Simulation summary

When GdCu2Al3 in No. 191 is calculated with rMS-RPBEl (remark: doubtful: it includes the strain energy of another functional's geometry), the energy of formation is -0.4 eV per atom.

When MnPt10 in C2/m is calculated with r²SCAN, the net moment is 0.5 μB per atom.

We ran GGA-PBEsol on SnGe2SSe2 in P3m1 and found that its volume is 22 Å³ per atom.

We ran GGA-PBEsol on NpSn3 in No. 123 ((100) biaxial strain, ε = +1%) and found that its volume is 24 Å³ per atom. In the lab, unstrained NpSn3 (Pm-3m) shows a volume of 24.77 Å³/atom (diffraction).

We ran r²SCAN on Ru8Sn in No. 139 (remark: doubtful: it includes the strain energy of another functional's geometry) and found that its energy of formation is 0.1 eV per atom.

When Fe2Pt3Pd7 in No. 12 is calculated with optB86b-vdW (remark: doubtful: it includes the strain energy of another functional's geometry), the energy of formation is -0.1 eV per atom.

We ran GGA-PBEsol on Hf3TiFe8 in R3m (+0.75% biaxial strain in the (10-10) plane) (remark: doubtful) and found that its strain normal to the (10-10) plane is -0.602 %.

We ran r²SCAN on WMoIrCu in No. 25 (uniaxial strain ε = -1% along [010]) and found that its density of states within about 0.2 eV of the Fermi level is 0.634 states/eV per atom, its mean Fermi velocity is 4.308 10⁵ m/s, its energy relative to the unstrained cell is 1.893 meV/atom and its uniaxial stress, positive in tension is -4.406 GPa.

When Sr3Ga3Ge2TaO14 in No. 150 ((0001) biaxial strain, ε = +3%) is calculated with r2SCAN+D3(BJ), the mean electron mass is 0.42 electron masses.

We ran HSE06+BSE on C4H5N3O2 in No. 1 and found that its binding energy of the lowest direct exciton is 2.698 eV and its energy of the lowest bright exciton is 2.271 eV.

When Ba2ZrS2Te2 in No. 139 (uniaxial strain ε = +3% along [001]) is calculated with GGA-PBEsol, the energy relative to the unstrained cell is 5.745 meV/atom and the uniaxial stress, positive in tension is 1.946 GPa.

When Ti2Co4GaAl in No. 123 is calculated with LDA, the net moment is 0.1 μB per atom.